DFT results

tetragonal SrIr₂GeSi (P4/nmm) by r2SCAN -> density of electronic states at ε_F 0.45 per eV per atom
C6H16Br6N4O4Re (P-1) by r²SCAN+rVV10 -> magnetic polarization J 0.075 T
monoclinic C₁₈H₁₀Cd₂N₄O₁₂ (C2/m) by r²SCAN+rVV10 -> volume 10.3 A^3/atom [experimental value: volume 10.63 Å³/atom (295 K, diffraction)]
Sr2CuZn7 (P-4m2) by r2SCAN -> average Bader charge of Sr 1.38 e, average Bader charge of Cu -0.41 e, average Bader charge of Zn -0.34 e
monoclinic Pd₈AuP₂ (C2/m) by r2SCAN -> density of electronic states at ε_F 0.44 per eV per atom
orthorhombic Pt₅Cu₂Ge (Pbam) by r2SCAN -> V_zz(Cu) 1.42 ×10²¹ V/m², quadrupole asymmetry parameter for copper 0.27, abs(C_Q) for Cu 7.54 MHz, highest nuclear quadrupole resonance frequency of copper 3.81 MHz, V_zz(Ge) 6.84 ×10²¹ V/m², quadrupole asymmetry parameter for germanium 0.36
rhombohedral Na₄SrSi₃O₉ (R32) by r2SCAN -> ∂E_g/∂p 81.3 meV/GPa, computed dE_g/d ln V -5.16 eV, computed direct-gap volume deformation potential a_V -5.40 eV, K 63.4 GPa
monoclinic Cs₃Ag₂PuCl₈ (C2/m) by r²SCAN+rVV10 -> formation energy from the elements -1.87 eV atom⁻¹
orthorhombic CaZr₂S₄ (Cmcm) by r2SCAN -> NN Zr–S separation 2.54 Å, NN Ca–S separation 2.79 Å
tetragonal Pt₂RhIn (I4̄m2) by r2SCAN -> interband ε_2 at 3 eV 15, interband ε_2 at 5 eV 5.6
cubic YRh₇ (Fm3̄m) by r2SCAN -> R at λ = 450 nm 70 %, R at λ = 550 nm 76 %, R at λ = 633 nm 79 %, R at λ = 650 nm 79 %
tetragonal Ta₄NiIr (I422) by r2SCAN -> stiffness matrix element C11 360 GPa, stiffness matrix element C12 224 GPa, stiffness matrix element C13 152 GPa, stiffness matrix element C33 427 GPa, stiffness matrix element C44 94.6 GPa, stiffness matrix element C66 48.8 GPa
monoclinic CsYGeSe₃ (P2₁/m) by r²SCAN+rVV10 -> NN Ge–Se separation 2.44 Å, NN Y–Se separation 2.82 Å, NN Cs–Se separation 3.59 Å
KTP-type KSnO(AsO₄) by r2SCAN -> NN As–O separation 1.68 Å, NN Sn–O separation 1.99 Å, NN K–O separation 2.73 Å
Sr2Pd3Cu (R-3m) by r2SCAN -> number of 4d electrons per palladium atom in filled states 9.6, band center ε_4d − E_F of occupied Pd states -2.80 eV, number of 3d electrons per copper atom in filled states 9.8, band center ε_3d − E_F of occupied Cu states -2.60 eV
monoclinic TiVS₃ (P2₁/m) by r2SCAN -> stiffness matrix element C46 15.3 GPa